Calculated properties

Experiment gives Bi1 Cu1 P2 Se6 (P-31c) a band gap of 1.2 eV (powder, 295 K, diffuse reflectance). At the HSE06 hybrid DFT level, Bi1 Cu1 P2 Se6 [P-31c] shows a calculated energy gap of 1.7 eV.

According to r2SCAN meta-GGA, NiPtO2(OH)2 [Fdd2] has a calculated energy gap of 1.4 eV.

At the HSE06 hybrid DFT level, Ba1 In2 P2 [P6_3/mmc] shows a calculated energy gap of 0.7 eV.

According to r²SCAN+rVV10, Rb2W3Mo3S6 [P-6] has a calculated energy gap of 0.4 eV.

According to HSE06 hybrid DFT, CdPo [F-43m] has a calculated energy gap of 0.2 eV.

At the HSE06 hybrid DFT level, Ca3InGeI5 [P3m1] shows a calculated energy gap of 1.1 eV.

At the DFT (PBE) level, B4 Ir1 Ta3 [Pmmm] (nonmagnetic calculation) shows a calculated energy gap of 0.0 eV.

When NbPS (Immm) is measured, the band gap is 0 eV (a metal, no gap). At the r2SCAN meta-GGA level, NbPS [Immm] shows a calculated energy gap of 0.0 eV.

According to r2SCAN meta-GGA, BaHgIn [Imm2] has a calculated energy gap of 0.0 eV.

At the HSEsol level, Ba1 Cu2 Se4 Ti1 [Ama2] shows a calculated energy gap of 1.8 eV.

According to HSE06 hybrid DFT, defect chalcopyrite cadmium gallium telluride [I-4] has a calculated energy gap of 2.0 eV.

According to DD-r²SCANH with spin-orbit coupling, Fe2 S3 Se1 [Pm] has a calculated energy gap of 1.5 eV.

According to r²SCANh, Al1 La2 N1 O3 [I4mm] has a calculated energy gap of 2.2 eV.

Experiment gives CuBr (cubic, F-43m) a band gap of 2.94 eV (293 K). According to HSE06+D3, copper(I) bromide [Cmme] has a calculated energy gap of 3.3 eV.

According to HSE06 hybrid DFT, Cl3 Li5 O1 [P6_3/mcm] has a calculated energy gap of 5.5 eV.

In experiments on CrNbO4 (alloy, P42/mnm), the band gap is 2.39 eV (UV-vis diffuse reflectance). At the r²SCAN+U level, chromium niobate [Imma] shows a calculated energy gap of 1.7 eV.

According to DFT (PBE), Cu2 La3 Mg4 [P-62m] has a calculated energy gap of 0.0 eV.

At the r²SCANh level, SrLaAgH6 [I4mm] shows a calculated energy gap of 1.6 eV.

At the HSEsol level, potassium nonachloroditungstate(III) [P6_3/m] shows a calculated energy gap of 2.2 eV.

At the r²SCANh level, Hf1 O8 W1 Y2 [C2] shows a calculated energy gap of 4.1 eV.

At the HSEsol level, double perovskite Cs2AgAuCl6 [I4/mmm] shows a calculated energy gap of 1.5 eV.

According to optB86b-vdW, Cs2 Pd1 S2 [Immm] has a calculated energy gap of 1.0 eV.

At the HSE06 hybrid DFT level, Cr2 O8 Ta1 W1 [P2] shows a calculated energy gap of 0.1 eV.

According to HSE06 hybrid DFT, calcium chloride iodide [P-3m1] has a calculated energy gap of 4.5 eV.